PET-OMat-S (machine-learned potential) run on CoGeSi (P-62m) finished: volume = 13.9 Å³ per atom
GGA-PBEsol run on lithium lead arsenide (LiPbAs) (P42/mmc) finished: volume = 27.2 Å³ per atom
GGA-PBE run on t-zirconium(IV) oxide, [110] axis strained uniaxially by +0.5% finished: volume = 11.6 Å³ per atom; vs measured: unstrained ZrO2 (P42/nmc): volume = 11.13 Å³/atom (diffraction)
PBE+D3(BJ) run on molybdenum rhenium sulfide (MoReS4) (P-3m1) finished: volume = 17.0 Å³ per atom
GGA-PBEsol run on Ca2Zn3O5 (R3m) finished: volume = 13.9 Å³ per atom
GFN1-xTB (tight binding) run on NbS3SeW (P3m1), under biaxial strain of +1.5% in the (0001) plane (remark: doubtful: it relaxed to a cell whose proportions differ from the given one's by over 8%) finished: volume = 17.5 Å³ per atom
LDA run on Sr2N (distrontium nitride) (R-3m) finished: volume = 26.8 Å³ per atom
r²SCAN run on scandium cadmium indium oxide (ScCdInO4) (R3m), at p = 7.5 GPa finished: volume = 13.1 Å³ per atom
WC run on strontium titanium tin oxide (Sr2TiSnO6) (P4/mmm) finished: volume = 12.8 Å³ per atom
GGA-PBE run on Al2NP (P-4m2) finished: volume = 15.1 Å³ per atom
PET-MAD-S 1.6 (machine-learned potential) run on periclase (magnesium monoxide), [111] axis strained uniaxially by -3% finished: volume = 9.1 Å³ per atom; vs measured: unstrained MgO (Fm-3m): volume = 9.34 Å³/atom (diffraction)
PET-OMat-S (machine-learned potential) run on Pb2Se2TeZn (Immm) finished: volume = 27.8 Å³ per atom
PBE+D3 run on LiZnN (lithium zinc nitride) (F-43m), under biaxial strain of -0.8% in the (110) plane finished: volume = 9.5 Å³ per atom; vs measured: unstrained LiZnN (F-43m): volume = 9.67 Å³/atom (diffraction)
GFN1-xTB (tight binding) run on SnGe (P63mc) finished: volume = 28.3 Å³ per atom
r²SCAN run on wurtzite zinc telluride finished: volume = 28.6 Å³ per atom; vs measured: volume = 27.59 Å³/atom (diffraction)
Stillinger-Weber (force field) run on cadmium zinc sulfide (Cd3ZnS4) (P3m1) finished: volume = 23.4 Å³ per atom
EAM (force field) run on CoPt intermetallic (Pm-3m) finished: volume = 12.4 Å³ per atom; vs measured: CoPt (P4/mmm): volume = 13.34 Å³/atom (diffraction)
rigid-ion Morse (force field) run on GeSiO4 (C2) finished: volume = 17.6 Å³ per atom
PBE+D3(BJ) run on Cu2PBr (P-6m2), at 6 GPa finished: volume = 18.1 Å³ per atom
SevenNet-l3i5 (machine-learned potential) run on fluorite thorium(IV) oxide, under biaxial strain of -2% in the (001) plane finished: volume = 14.4 Å³ per atom; vs measured: unstrained ThO2 (Fm-3m): volume = 14.57 Å³/atom (diffraction)
PET-MAD-S 1.6 (machine-learned potential) run on Dion–Jacobson layered perovskite CsLaNb2O7, [100] axis strained uniaxially by +2% finished: volume = 15.8 Å³ per atom; vs measured: unstrained CsLaNb2O7 (P4/mmm): volume = 15.49 Å³/atom (296 K, diffraction)
PBEsol+D3 run on B1 aluminium nitride finished: volume = 8.2 Å³ per atom; vs measured: AlN (P63mc): volume = 10.43 Å³/atom (diffraction)
MACE-MPA-0 (machine-learned potential) run on scandium manganese tin carbide (ScMn5Sn2C2) (I4/mmm) finished: volume = 13.3 Å³ per atom
PET-OMat-S (machine-learned potential) run on titanium tantalum cobalt silicide (TiTaCo2Si2) (P21/m) finished: volume = 13.2 Å³ per atom